Simulation summary

Ge2 Lu2 Zn1 (space group Immm, No. 71) by r2SCAN+SOC → volume 19.8 Å3/atom
C5H5NTe3 (space group P-1) by r2SCAN+D3(BJ) → volume 14.9 Å3/atom
Al2 Co2 Ti1 (space group R3m, No. 160), -2% axial strain in the [0001] direction by PBEsol → volume 12.9 Å3/atom
ordered Cu2Cd0.5Hg0.5I4 (space group Amm2, No. 38) by HSE06 → volume 34.3 Å3/atom
ordered Ti0.25Zr0.75S0.25Se1.75 (space group P3m1, No. 156), under biaxial strain of +1.2% in the (0001) plane by rVV10 → volume 25.2 Å3/atom
ordered SrCd0.5Zn0.5OS (space group P3m1, No. 156) by HSE06 → volume 20.5 Å3/atom
Cu4NiCd (space group P4/mmm) by LDA → volume 12.0 Å3/atom
Al1 Ga1 Hg1 Ni3 (space group Pmmm, No. 47), under biaxial strain of +1% in the (001) plane by r2SCAN → volume 13.1 Å3/atom
S1 Se1 Te1 Zn3 (space group Imm2, No. 44), +1.5% axial strain in the [010] direction by PET-MAD-S 1.6 (machine-learned potential) → volume 23.6 Å3/atom
Hg2 Po1 Te1 (space group P4/mmm, No. 123), +1% axial strain in the [110] direction by MS-B86bl → volume 28.9 Å3/atom
Ce1 Hg1 Ni1 (space group P-62m, No. 189) by HSE06 → volume 20.0 Å3/atom
Co5 Ni5 Pd2 (space group C2/m, No. 12), under biaxial strain of -3% in the (010) plane by PBEsol → volume 10.8 Å3/atom
Ba2 Cu3 P3 (space group Immm, No. 71) by PBEsol → volume 19.2 Å3/atom
Cu4Ag2Al9 (space group P-1) by PBEsol → volume 14.7 Å3/atom
ordered Mg0.4Hg0.4Zn0.2Te (space group I-4m2, No. 119) by MACE-MPA-0 (machine-learned potential) → volume 34.7 Å3/atom
HfScIr2 (space group Fm-3m) by PBEsol → volume 16.7 Å3/atom
S1 Se1 W1 (space group P-3m1, No. 164) by r2SCAN+D3(BJ) → volume 19.2 Å3/atom
cubic perovskite GeTiO3 by HSE06 → volume 11.3 Å3/atom
ordered PdTe0.5Se1.5 (space group Pc, No. 7), under biaxial strain of -1.5% in the (010) plane by rev-vdW-DF2 → volume 21.0 Å3/atom
Cl4 Cu2 Mg1 (space group Aem2, No. 39), at 1 gigapascals by GFN1-xTB (tight binding) → volume 21.7 Å3/atom
ordered HgSnS0.5Te1.5 (space group Pmmm, No. 47) by PBEsol → volume 27.2 Å3/atom
tetragonal WB, under biaxial strain of -0.5% in the (110) plane by r2SCAN → volume 10.3 Å3/atom; vs expt.: unstrained WB (I41/amd): volume = 10.27 Å³/atom (diffraction)
Hf2VTe6 (space group C2/m) by rVV10 → volume 30.6 Å3/atom
La3NbO7 (space group Pnma) by MACE-MPA-0 (machine-learned potential) → volume 15.5 Å3/atom; vs expt.: volume = 14.94 Å³/atom (diffraction)
F4 K1 O2 Os1 Rb1 (space group Cm, No. 8), at 4 gigapascals by SevenNet-l3i5 (machine-learned potential) → volume 14.6 Å3/atom
Sc2RuCu (space group Fm-3m) by vdW-DF3-opt1 → volume 16.1 Å3/atom
Ag2 Mg1 Se4 Te1 (space group Imma, No. 74), under biaxial strain of +1% in the (010) plane by SevenNet-0 (machine-learned potential) → volume 23.4 Å3/atom
CdAuGa (space group Pnma) by SevenNet-l3i5 (machine-learned potential) → volume 20.0 Å3/atom
Bi (space group Pnma, No. 62), initial structure: Pnma by PET-OMAD-S (machine-learned potential) → volume 32.6 Å3/atom; vs expt.: Bi (R-3m): volume = 35.38 Å³/atom (diffraction)
N (space group P42/mnm, No. 136), at 2 gigapascals by PET-MAD-S 1.6+D3(BJ) (machine-learned potential) → volume 16.5 Å3/atom
Ge5 Mg2 O8 Zn1 (space group P4mm, No. 99), at 1 gigapascals by r2SCAN+rVV10 → volume 13.3 Å3/atom
ordered AlAs0.75Sb0.25 (space group P-4m2, No. 115) by PBEsol → volume 24.4 Å3/atom